Simulation summary

Crystal	Space group	experimental value	Theory	Energy of formation [eV per atom]
KNiVSe₃	Cmcm, no. 63	-	r²SCAN	-0.91
Cs3CoO3I	P21/m	-	r2SCAN+U+rVV10	-1.42
PtCd₄	Im-3m, no. 229	-	r²SCAN	-0.26
NaCuBe₂O₄	C2/m, no. 12	-	r2SCAN+rVV10	-1.94
CaMnRuSi₂	P4/nmm, no. 129	-	r²SCAN	-0.63
ThOF₂	P2₁/m, no. 11	ThOF2 (phase not stated): formation enthalpy = -1665.2 kJ/mol, or -4.3147 eV/atom (298 K)	r²SCAN	-4.30
Na2S	Pnma	Na2S (Fm-3m): formation enthalpy = -365 kJ/mol (298 K, thermochemical tables)	HSE06	-1.13
LiGd₂MoO₆	P-1, no. 2	-	r²SCAN	-3.00